Simulation summary

Q: What does DFT (PBEsol) give for Al3Mo3NbTa2Ti3 (Cmm2)?
A: The density of states within about 0.4 eV of the Fermi level is 0.562 states/eV per atom, the shear modulus (Hill average) is 78.93 GPa, the Young's modulus (Hill average) is 204.7 GPa, the highest zone-centre vibration of the computed cell is 328.5 cm⁻¹, the energy of mixing from TiNbMoAl and TiTaMoAl in the P4mm structure is 0.237 meV/atom and the Poisson's ratio (Hill average) is 0.296.

Q: What does HSE06 hybrid DFT give for CuSbSiTe4 (I-4)?
A: The volume is 33.9 Å³/atom.

Q: What does MACE-MPA-0 (machine-learned potential) give for NbO6Sr2Ti (I4/m) (remark: without LO-TO splitting)?
A: The highest zone-center phonon is 704 cm-1.

Q: What does r2SCAN+SOC give for PdSr2 (I4/mmm) (remark: doubtful)?
A: The density of states within about 0.2 eV of the Fermi level is 0.574 states/eV per atom and the mean Fermi velocity is 4.164 10⁵ m/s.

Q: What does DD-RSH-CAM give for wurtzite boron monoarsenide (at 4 GPa)?
A: The theoretical band gap is 1.78 eV.
When BAs (cubic (zinc blende), F-43m) at ambient pressure is measured, the band gap is 1.82 eV (single crystal, 300 K, UV-visible absorption).

Q: What does DFT (PBEsol) give for CdPbS3Sn (P3m1)?
A: The lowest optical phonon at the zone centre (negative if imaginary) is 55.17 cm⁻¹.

Task: estimate the HSE06 hybrid DFT result for chalcopyrite zinc silicon diphosphide.
Answer: theoretical band gap 2.01 eV
As measured, it has a band gap of 2.07 eV (experimental pseudodirect gap quoted from Landolt-Börnstein).

Q: What does DFT (PBEsol) give for AsAuLa (I41md)?
A: The volume is 23.3 Å³/atom.

Task: estimate the DFT (PBEsol) result for Al4CaPb2Pt2Sr (Amm2).
Answer: volume 22.1 Å³/atom

Task: estimate the r2SCAN meta-GGA result for NbPt2Cu (Pmmm).
Answer: volume 14.9 Å³/atom

Q: What does r2SCAN meta-GGA give for Ag5AuO4 (C2/m)?
A: The formation energy is -0.05 eV/atom.

Task: estimate the r2SCAN meta-GGA result for GeLaPtY (Amm2).
Answer: volume 24.7 Å³/atom